Calculated properties

crystal	symmetry	system	measured	method	remark	theoretical smallest direct gap [eV]
ordered TiSe0.5S0.5 (100) surface	Imm2, No. 44	6.6 Å slab	-	rev-vdW-DF2	doubtful: the gap is so narrow that the bands may be crossed or inverted	0.087
orthorhombic ZnGeN2 (100) surface	Pna2_1, No. 33	8.2 Å slab	bulk ZnGeN2 (Pna21): band gap 3.3 eV (approximate value)	HSE06@PBE	-	2.421
ordered Sn0.5Ge0.25Si0.25 (11-20) surface	P3m1, No. 156	8.6 Å thick hydrogen-passivated film	-	DFT-LDA	-	0.886
wurtzite SiGe	P63mc	-	-	PBE0@PBE	-	1.588
NaCl-type BaSe	-	-	smallest direct gap 3.66 eV (NaCl structure, 2 K, at X)	PBEsol+D3	-	2.214
CdPTe3	R-3, No. 148	-	-	DFT (PBE)	-	0.582
Tl3AsSe2S (010) surface	Cm, No. 8	4.8 Å slab	-	HSE06@PBE	-	2.654
1T-HfSe2	P-3m1	-	smallest direct gap 2.02 eV (1T, reflectivity)	r2SCAN meta-GGA	-	1.685
ordered Ga0.5Al0.5N (110) surface	P4/mmm, No. 123	14.5 Å slab	-	DFT (PBEsol)	-	1.416
MoSSe	P6_3mc, No. 186	-	-	DFT-LDA	-	1.591
CaCl2-type CaBr2 (001) surface	-	10.8 Å slab	-	DFT (PBEsol)	-	4.374
Cd2PCl (11-20) surface	R3m, No. 160	6.5 Å slab	-	WC	-	1.381
In5GaTe2Se4	Cm, No. 8	two-dimensional structure, 2-layer	-	PBE+D3(BJ)	-	0.902
GeSc2SeTe3 (010) surface	Imm2, No. 44	8.8 Å slab	-	HSE03	-	1.104
Li3SbO4 (100) surface	I4/mmm, No. 139	10.4 Å slab	-	DFT (PBEsol)	-	1.900
PbSiC2	P3m1	-	-	PW91	-	0.701
CdHgSSe (11-20) surface	R3m, No. 160	6.3 Å slab	-	HSEsol	-	2.059
rhombohedral InSe	-	two-dimensional structure, 2-layer	bulk InSe (rhombohedral, R3m): smallest direct gap 1.35 eV	HSE06@PBE	-	1.696
Sn3ZnO4	Pmm2	sheet, 2 layers	-	DFT (PBEsol)	-	1.567
TiSiO4	Cmmm	(100) surface, 12.6 Å film	-	HSEsol	-	2.865
LiSbF2Br2	Pmn2_1, No. 31	-	-	DFT (PBEsol)	-	2.915
orthorhombic SnSe	Pnma, No. 62	two-dimensional structure, 2-layer	bulk SnSe (Pnma): smallest direct gap 1.3 eV (bulk)	HSE06 hybrid DFT	-	1.427
SiO2 (010) surface	Pna2_1, No. 33	10.6 Å slab	bulk SiO2 (P42/mnm): optical gap 8.75 eV (single crystal, 290 K, optical absorption threshold)	r2SCAN meta-GGA	-	4.388
zinc-blende Sn0.5Ge0.5 (110) surface	-	8.7 Å thick hydrogen-passivated film	-	vdW-DF-cx	-	0.739
BaSeO4	Pnma	(100) surface, 13.7 Å film	-	DFT (PBE)	-	3.553
ordered In0.5Ga0.5Se	R3m, No. 160	two-dimensional structure, 2-layer	-	rVV10	-	0.802
ordered Si0.5Ge0.5C (100) surface	P-4m2, No. 115	11.0 Å thick hydrogen-passivated film	-	DFT (PBEsol)	-	1.863
2H-WSSe	P6_3mc, No. 186	two-dimensional structure, 2-layer	WSSe (alloy, P63/mmc): optical gap 1.77 eV (1 layer, micro-photoluminescence peak)	PBE+D3(BJ)	-	1.188
GeO	P4/nmm	sheet, 1 layer	-	HSE06@PBE	-	3.382
MgAl2N2	R-3m, No. 166	-	-	DFT (PBE)	-	1.733
ScTaO4 (010) surface	C2/c, No. 15	5.4 Å slab	-	r2SCAN meta-GGA	-	4.189
MgSnAs2 (11-20) surface	R3m, No. 160	6.4 Å slab	-	BLYP	doubtful: the gap is so narrow that the bands may be crossed or inverted	0.144